{"formula": "Sc3TiN4", "sg": "Cmmm", "xc": "r²SCAN", "elongation of the Wulff shape": 1.04, "flatness of the crystal's equilibrium form": 1.003, "Wulff-shape surface energy Σγ_hkl A_hkl/ΣA_hkl [J/m2]": 1.37, "formation energy of a 5 nm nanoparticle [eV per atom]": -1.984, "equilibrium crystal shape (ECS) sphericity Ψ": 0.81}
{"formula": "MgNi2P", "sg": "Pnma", "case": "(111) surface, no spin", "xc": "r²SCAN", "E_vac − E_F [eV]": 4.3}
{"formula": "LiNbO3-type MgTiO3", "sg": "R3c", "xc": "r²SCAN", "net spin moment [μB per atom]": 0.0}
{"formula": "LuAuO2", "sg": "R-3m", "xc": "HSE06", "net spin moment [μB per atom]": 0.0}
{"formula": "ScNi2", "sg": "Fd-3m", "xc": "r²SCAN", "formation energy from the elements [eV per atom]": -0.5, "measured": "formation enthalpy = -129 kJ/mol (give or take 0.024, by direct synthesis calorimetry)"}
{"formula": "PdGa6", "sg": "Cmcm", "xc": "r²SCAN", "net spin moment [μB per atom]": 0.0}
{"formula": "Ho5CoBi2", "sg": "Pnma", "xc": "r2SCAN+rVV10", "remark": "4f moments left out", "maximum on-site magnetic moment [μB]": 0.63, "μ_0M_s [T]": 0.01, "unsigned degree of spin polarisation at E_F [%]": 34, "min(E_non-FM) − E_FM [meV per magnetic atom]": 5}
{"formula": "AgZnInTe3", "sg": "I-42d", "xc": "r2SCAN+rVV10", "formation energy from the elements [eV per atom]": -0.4}
{"formula": "In3AsTe3", "sg": "Cm", "case": "carriers: both", "xc": "HSE06", "minimum vertical separation between the two highest valence bands near the VBM (HSE06) [eV]": 0.44}
{"formula": "Fe3Al2Ge", "sg": "C2/m", "case": "(112) surface", "xc": "r2SCAN+rVV10", "E_vac − E_F [eV]": 4.5}
{"formula": "Y5Mo2O12 (11-2)", "sg": "C2/m", "xc": "RPBE", "remark": "on (11−2), with the saddle 0.73 eV below the gas", "dissociative adsorption barrier of gas-phase H2O (RPBE) [eV]": 0.00}
{"formula": "Nd3NSe3 (101)", "sg": "Pnma", "xc": "r2SCAN+rVV10", "γ_surf [J/m2]": 0.7}